Simulation summary

tetragonal CuY<sub>3</sub> (space group P4/mmm)
functional: r²SCAN
density of states within about 0.2 eV of the Fermi energy: 1.405 states/eV per atom
average band velocity magnitude at E<sub>F</sub>: 2.394 10⁵ m/s

tetragonal Sc<sub>10</sub>Ge<sub>4</sub>N<sub>3</sub> (space group I4/mmm), S replacing N (site 1 of 2), substitution level 1/6
functional: BEEF-vdW
density of states within about 0.4 eV of the Fermi energy: 0.698 states/eV per atom

monoclinic Sn<sub>3</sub>TiS<sub>3</sub>Se<sub>5</sub> (space group Pm)
functional: r2SCAN+D3(BJ)
E<sub>form</sub>: -0.68 eV atom⁻¹

monoclinic Al<sub>5</sub>Cu<sub>3</sub>Co (space group C2), Pb replacing Al (next to 4 Cu), substitution level 1/20
functional: TM
remark: doubtful: the run may have ended in a false, metastable or unconverged electronic or spin state
density of states within about 0.4 eV of the Fermi energy: 0.548 states/eV per atom
spin polarisation near the Fermi level: -35.51 %
net spin magnetic moment per cell: 5.047 Bohr magnetons
highest spin magnetic moment among all atomic sites: 1.337 Bohr magnetons

ZrScSe, (101) surface slab, thickness ≈ 10 Å, indices referred to the ordered cell
functional: r²SCAN
E<sub>vac</sub> − E<sub>F</sub>: 3.48 eV

α-arsenic tritelluride (space group C2/m), Fe replacing Te (site 3 of 3), substitution level 1/18
functional: vdW-DF2
net spin magnetic moment per cell: 2.001 Bohr magnetons
highest spin magnetic moment among all atomic sites: 2.109 Bohr magnetons

NiCo<sub>2</sub>Ta, (100) surface slab, thickness of about 9 Å, with substitution of the outermost Co by Cu
functional: HSE06
calculated band gap E<sub>g</sub>: 0.00 eV

monoclinic Cu<sub>8</sub>Au<sub>2</sub>Si (space group C2/m), (1 0 0) slab, 6.3 Å thick
functional: HSE06
calculated band gap E<sub>g</sub>: 0.00 eV

cubic TlNaCs<sub>2</sub>F<sub>6</sub> (space group Fm-3m), neutral Na interstitial, 40-atom host supercell
functional: r²SCAN
remark: doubtful
net spin magnetic moment per cell: 0.926 Bohr magnetons
highest spin magnetic moment among all atomic sites: 0.115 Bohr magnetons

tetragonal NbZr<sub>4</sub>N<sub>4</sub> (space group I4/m), (1 0 0) slab, 14.1 Å thick
functional: vdW-DF3-opt1
remark: doubtful: it includes the strain energy of another functional's geometry
surface energy per unit area: 2.38 J/m2

Pt2In3 (space group P-3m1), Fe substituting for In (6-fold site), 1 in 18
functional: PBEsol
a: 4.519 Å
c-axis length: 5.532 Å
⟨d⟩ from the doped site to its 6 NNs: 2.659 Å
volume change per atom: -1.266 %

tetragonal Al<sub>2</sub>Ag<sub>2</sub>Sr (space group P4/nmm), (1 1 0) slab, 8.8 Å thick
functional: r2SCAN+SOC
remark: doubtful: it includes the strain energy of another functional's geometry
surface energy per unit area: 0.95 J/m2

rhombohedral NbCrCN (space group R3m)
functional: PET-OMat-S (machine-learned potential)
E<sub>form</sub>: -0.44 eV atom⁻¹

monoclinic CaLi<sub>2</sub>I<sub>4</sub> (space group C2/m), (1 1 0) slab, 13.0 Å thick
functional: PBEsol
calculated minimum direct band gap: 3.785 eV

Ta3NbCo8 (space group Imm2)
functional: PBEsol
density ρ: 12.55 g/cm^3
average nearest-neighbor distance: 2.471 Å
a: 4.699 Å
unit cell dimension b: 15.32 Å
c-axis length: 8.139 Å
mean bond length at the Ta site for 16-fold coordination: 2.783 Å

La2O3 (space group R-3c)
functional: HSE06
calculated band gap E<sub>g</sub>: 5.21 eV
expt.: La2O3 (P-3m1): band gap = 5.34 eV (optical spectra)

monoclinic InZnMg<sub>3</sub> (space group C2/m), (0 0 1) slab, 9.3 Å thick
functional: PET-OMat-S (machine-learned potential)
surface energy per unit area: 0.47 J/m2

tetragonal PtRhScY (space group P4mm), (1 1 0) slab, 9.4 Å thick
functional: PBEsol
remark: doubtful
density of states within about 0.2 eV of the Fermi energy: 0.568 states/eV per atom

orthorhombic TiHf<sub>2</sub>GeO<sub>8</sub> (space group Cmmm), In replacing Ge, substitution level 1/4
functional: r²SCAN
energy of substitution: 1.55 eV

tetragonal Cr<sub>4</sub>Mo<sub>3</sub> (space group I4/mmm), (1 1 0) slab, 10.5 Å thick
functional: v2-sregTM
density of states within about 0.2 eV of the Fermi energy: 0.851 states/eV per atom

orthorhombic Mg<sub>4</sub>Ba<sub>4</sub>AsP<sub>3</sub>O<sub>2</sub> (space group Amm2)
functional: SevenNet-l3i5 (machine-learned potential)
E<sub>form</sub>: -1.38 eV atom⁻¹

monoclinic Sn<sub>6</sub>Ge<sub>3</sub>Si<sub>5</sub> (space group Cm), Al replacing Sn (site 3 of 6), substitution level 1/18
functional: r²SCAN
energy of substitution: -0.09 eV

orthorhombic CoTiP (space group Pnma), (0 0 1) slab, 10.2 Å thick
functional: r²SCAN
average nearest-neighbor distance: 2.312 Å
height difference between the highest and lowest nuclei in the film: 9.002 Å
minimum distance between any two atoms: 2.165 Å

Pd12Ag3Ge (space group P4/mmm)
functional: SOGGA11
density of states within about 0.4 eV of the Fermi energy: 0.928 states/eV per atom